DFT results

We ran r2SCAN on TiSiC2 [R3m] (+1% biaxial strain in the (0001) plane) and found that its mean electron mass is 0.81 electron masses.
When ZnSc2O4 [Fd-3m] is calculated with LDA (remark: doubtful: it includes the strain energy of another functional's geometry), the energy of formation is -3.26 eV per atom.
When VCr2AlO6 [R3] is calculated with BLYP (remark: not the ground state), the net moment is 0.80 μB per atom.
We ran LDA on a two-dimensional crystal of As2Se3 and found that its electron affinity is 4.53 eV.
We ran PBE+D3 on GaP (under uniaxial strain of +2% in the [110] direction) and found that its volume is 20.7 Å³ per atom. When unstrained GaP (F-43m) is measured, the volume is 20.24 Å³/atom (diffraction).
We ran PBE on RbAsF6 [R-3] and found that its volume is 18.0 Å³ per atom.
We ran SevenNet-l3i5 (machine-learned potential) on NiRhCo2 [P3m1] (remark: without LO-TO splitting) and found that its top optical phonon is 317 cm⁻¹.
When Al3Nb3N8 [P-6] is calculated with LDA, the density is 4.154 g/cm³, the mean distance to the nearest neighbour is 1.850 Å, the lattice constant a is 8.200 Å and the lattice constant c is 3.239 Å.
We ran PET-OMat-S (machine-learned potential) on Mn6OsPtN2 [P4/mmm] (remark: without LO-TO splitting) and found that its top optical phonon is 653 cm⁻¹.
When RbTaF3 [Pm-3m] (constrained to the RbVF3 lattice) is calculated with PBE (remark: doubtful: a missing or small moment may come from starting with too little spin, or none), the mean distance to the nearest neighbour is 2.289 Å and the mean distance from the Ta site to its 6 nearest neighbours is 2.114 Å.
When Ge4Si3C [Cm] is calculated with r2SCAN, the calculated band gap is 0.00 eV.
When Na4Ti3Mn2O12 [P-3] is calculated with PBE+U, the lattice constant a is 5.315 Å and the lattice constant c is 9.519 Å.
When EuPdGa3 [Cmcm] is calculated with PBE+U, the lattice constant a is 6.480 Å, the lattice constant b is 10.50 Å and the lattice constant c is 6.019 Å. Measurements on it find a = 6.407, b = 10.382, c = 5.937 Å (single crystal, single-crystal X-ray diffraction, on the paper's own axes).
We ran GFN1-xTB (tight binding) on PtS [P42/mmc] (remark: doubtful: it relaxed to a cell whose proportions differ from the given one's by over 8%) and found that its lowest optical phonon at the zone centre (negative if imaginary) is 75.98 cm⁻¹.
When rh-In2O3 ((0001) biaxial strain, ε = -0.8%) is calculated with PBE+D3, the mean electron mass is 0.16 electron masses. Experimentally, unstrained In2O3 (cubic, Ia-3) has an electron mass of 0.3 m_e.
When normal spinel CoGa2O4 is calculated with PBE+U, the volume is 10.8 Å³ per atom.
We ran PBE0@PBE on K3TaNb2O9 [Amm2] ((100) biaxial strain, ε = +3%) and found that its calculated smallest direct gap is 5.426 eV.
When NiSO3F [P2_1/c] is calculated with PBE+U, the lattice constant a is 4.857 Å, the lattice constant b is 5.452 Å, the lattice constant c is 12.34 Å and the β of the conventional cell is 109.2 °.
When LuInScAlO6 [R3] is calculated with WC (remark: doubtful: it includes the strain energy of another functional's geometry), the energy of formation is -2.96 eV per atom.
We ran PBEsol on ScNb3 [P2/m] (under uniaxial strain of -1% in the [100] direction) (remark: doubtful) and found that its energy relative to the unstrained cell is 0.244 meV/atom.
When CoCu3 [Cmmm] ((001) biaxial strain, ε = +3%) is calculated with PBE, the largest spin moment on one atom is 1.461 μB.
When ordered Ge0.75Si0.25 [P-6m2] (under uniaxial strain of +3% in the [0001] direction, other dimensions fixed) is calculated with PET-OMAD-S (machine-learned potential) (remark: without LO-TO splitting), the top optical phonon is 378 cm⁻¹.
When ordered In0.25Sc0.75N [Pmm2] is calculated with GLLB-SC, the calculated smallest direct gap is 2.759 eV.
We ran r²SCAN+D3(BJ) on SnSe2 [Ibam] and found that its volume is 32.8 Å³ per atom. Measurements on SnSe2 (P-3m1) find a volume of 25.74 Å³/atom (diffraction).